Crystal, Space group, Case, Functional, Remark, Result, experiment
AgNi2AlTe4, I-42m, -, r²SCAN, -, electronic density of states near the Fermi level (within about 0.2 eV) 0.668 states/eV per atom; isotropic shear modulus μ (Hill approximation) 12.32 GPa; Young's modulus (Voigt–Reuss–Hill average) 34.62 GPa; C11 72.20 GPa; C12 53.35 GPa; C13 56.65 GPa, -
Zr2NiSbP, P63/mmc, +2.4% biaxial strain in the (0001) plane, r²SCAN, -, electronic density of states near the Fermi level (within about 0.2 eV) 0.459 states/eV per atom; strain-induced change in total energy 9.455 meV per atom; direction-averaged in-plane stress σ_ip (positive for tension) 3.714 GPa, -
tetragonal SRO, "I4/mcm, No. 140", P = 1.5 GPa, BEEF-vdW, -, electronic density of states near the Fermi level (within about 0.2 eV) 0.370 states/eV per atom; spin polarization P close to the Fermi level -57.54 %; largest atomic spin magnetic moment 1.402 μ_B, "SrRuO3 (Pnma) at ambient pressure: ordered moment 1.4 μB (for Ru, neutron powder diffraction)"
Sr₂FeIr₄Ge₃, "P4̄m2, No. 115", under uniaxial strain of +1.5% in the [110] direction, MGGAC, -, electronic density of states near the Fermi level (within about 0.2 eV) 0.481 states/eV per atom; spin polarization P close to the Fermi level -32.76 %; largest atomic spin magnetic moment 3.249 μ_B, -
Sn₅C₄O, "Immm, No. 71", (001) plane strained biaxially by -3%, GGA-PBEsol, -, electronic density of states near the Fermi level (within about 0.2 eV) 0.134 states/eV per atom; strain-induced change in total energy 25.34 meV per atom; direction-averaged in-plane stress σ_ip (positive for tension) -10.16 GPa, -
Fe2IrRh3Pt3, Cm, +1.5% biaxial strain in the (010) plane, mBEEF, not the ground state, electronic density of states near the Fermi level (within about 0.2 eV) 1.072 states/eV per atom; spin polarization P close to the Fermi level -2.15 %; largest atomic spin magnetic moment 3.338 μ_B, -
W₂CoAg, "Pmm2, No. 25", -, GGA-PBEsol, -, electronic density of states near the Fermi level (within about 0.2 eV) 0.815 states/eV per atom; average band velocity magnitude at E_F 3.230 10⁵ m/s, -
Nb2RuCo3, R-3m, -1.5% biaxial strain in the (0001) plane, SCAN, -, electronic density of states near the Fermi level (within about 0.2 eV) 1.393 states/eV per atom, -
NaInAs, "C2/m, No. 12", (001) plane strained biaxially by -1%, BLYP, -, electronic density of states near the Fermi level (within about 0.2 eV) 0.067 states/eV per atom, -
TiNb2Mo3, Cmmm, +1.5% biaxial strain in the (010) plane, AM05, -, electronic density of states near the Fermi level (within about 0.2 eV) 1.048 states/eV per atom, -
CdScAu, "P6̄2m, No. 189", lattice fixed to that of MgScAu, r2SCAN-L, -, electronic density of states near the Fermi level (within about 0.2 eV) 0.794 states/eV per atom, -
CoPtNiSi3, Pmm2, -1.2% uniaxial strain along [100], GGA-PBEsol, -, electronic density of states near the Fermi level (within about 0.2 eV) 0.543 states/eV per atom; strain-induced change in total energy 0.262 meV per atom; uniaxial tensile stress (negative in compression) -0.585 GPa, -
Pd₂PtB₂, "C2, No. 5", -, r²SCAN, -, electronic density of states near the Fermi level (within about 0.2 eV) 0.142 states/eV per atom, -
LaZrPd₆, "P4/mmm, No. 123", under uniaxial strain of +0.75% in the [100] direction, rSCAN, -, electronic density of states near the Fermi level (within about 0.2 eV) 0.180 states/eV per atom, -
VRuCoSi₃, "Pmm2, No. 25", -, OFR2, -, electronic density of states near the Fermi level (within about 0.2 eV) 0.522 states/eV per atom, -
palladium silicide, "P6₃/mmc, No. 194", lattice fixed to that of Co₂Si, AM05, -, electronic density of states near the Fermi level (within about 0.2 eV) 0.312 states/eV per atom, -
SnTiS₃Te, "P3m1, No. 156", -, LAK, -, electronic density of states near the Fermi level (within about 0.2 eV) 0.529 states/eV per atom, -
Nb3GaN, Cmcm, -, GGA-PBEsol, -, electronic density of states near the Fermi level (within about 0.2 eV) 0.497 states/eV per atom; isotropic shear modulus μ (Hill approximation) 102.3 GPa; Young's modulus (Voigt–Reuss–Hill average) 266.0 GPa; Poisson's ratio (Voigt–Reuss–Hill average) 0.300; v_L (polycrystal) 6.510 km/s; polycrystalline transverse sound velocity 3.479 km/s, -
LaPtAu₂, "C2/c, No. 15", -, rMS-RPBEl, -, electronic density of states near the Fermi level (within about 0.2 eV) 0.437 states/eV per atom, -
Co₃Ga, "Pm3̄m, No. 221", (001) plane strained biaxially by -2%, WC, -, electronic density of states near the Fermi level (within about 0.2 eV) 1.575 states/eV per atom; average band velocity magnitude at E_F 1.542 10⁵ m/s; spin polarization P close to the Fermi level -79.57 %; largest atomic spin magnetic moment 1.387 μ_B; magnetocrystalline anisotropy energy (positive for an easy axis) -0.005 meV per atom; K_u -0.072 MJ/m³, -
Ti3SSe2Te3, P3m1, on the lattice of Hf3SSe2Te3, rMS-RPBEl, -, electronic density of states near the Fermi level (within about 0.2 eV) 0.349 states/eV per atom, -
LuAuSi, P-6m2, +2.25% uniaxial strain along [0001], GGA-PBEsol, -, electronic density of states near the Fermi level (within about 0.2 eV) 0.259 states/eV per atom; strain-induced change in total energy 3.237 meV per atom; uniaxial tensile stress (negative in compression) 2.399 GPa, -
SnMoS₂Se₂, "Pm, No. 6", P = 4 GPa, r²SCAN, -, electronic density of states near the Fermi level (within about 0.2 eV) 0.332 states/eV per atom, -
gadolinium cuprate, "I4/mmm, No. 139", P = 8 GPa, GGA-PBEsol, -, electronic density of states near the Fermi level (within about 0.2 eV) 0.127 states/eV per atom; spin polarization P close to the Fermi level 25.62 %; largest atomic spin magnetic moment 6.767 μ_B, -